Computed values

rev-vdW-DF2 run on PtNa2O2 (Immm, #71), +1.5% uniaxial strain along [001] finished: volume per atom = 13.9 Å³/atom; vs experimental value: unstrained PtNa2O2 (Immm): volume = 13.71 Å³/atom (diffraction)
DFT (PBEsol) run on Mo3W2Ta (Pm, #6), +0.75% uniaxial strain along [100] finished: longest Mo–X distance (X = first-shell neighbor) = 3.222 angstrom, strain averaged over the two transverse directions = -0.237 %
DFT (PBE) run on MoWO6, ultrathin sheet, +1.2% biaxial strain in its plane finished: average nearest-neighbor distance ⟨d_NN⟩ = 1.811 angstrom, separation of the outermost nuclei along the surface normal = 6.383 angstrom, longest W–X distance (X = first-shell neighbor) = 1.958 angstrom
r2SCAN meta-GGA run on 10H-zinc sulfide, -0.8% biaxial strain in the (0001) plane finished: hole eff. mass (directional harmonic avg.) = 0.468 m_e, total energy per atom referenced to zero strain = 1.347 meV per atom, mean biaxial stress (tension positive) = -1.286 GPa; vs experimental value: unstrained ZnS (phase not stated): hole mass = 0.58 m_e
revPBE run on Ni (nickel) finished: total magnetic moment per atom = 0.62 μB/atom; vs experimental value: saturation moment per atom = 0.6 μB (fcc)
EAM (force field) run on Pt3Pd (Pmmm, #47) finished: volume per atom = 14.9 Å³/atom
SevenNet-l3i5 (machine-learned potential) run on NbHf3O8 (Amm2, #38) finished: arithmetic mean of the Voigt and Reuss shear moduli = 38.59 GPa, Young's modulus (Voigt–Reuss–Hill average) = 107.5 GPa, VRH Poisson's ratio = 0.393, longitudinal wave speed c_L in a polycrystal = 4.856 km/s, polycrystalline transverse sound velocity = 2.041 km/s, Θ_D (elastic) = 306.2 K
GFN1-xTB (tight binding) run on Ga2PAs (R3m, #160), on the lattice of In2PAs (remark: without LO-TO splitting) finished: top zone-centre optical mode = 235 cm-1
HSE06@PBE run on GeSiN2 (R3m, #160) finished: calculated band gap E_g = 2.42 eV
CHGNet 0.3.0 (machine-learned potential) run on Bi3Ba4 (I-43d, #220), +1.5% biaxial strain in the (111) plane finished: volume per atom = 45.6 Å³/atom; vs experimental value: unstrained Bi3Ba4 (I-43d): volume = 41.94 Å³/atom (diffraction)
PBE+U run on Fe2SeO6 (P321, #150) finished: volume per atom = 10.4 Å³/atom
DFT (PBE) run on hexagonal cesium magnesium chloride (remark: without LO-TO splitting) finished: top zone-centre optical mode = 362 cm-1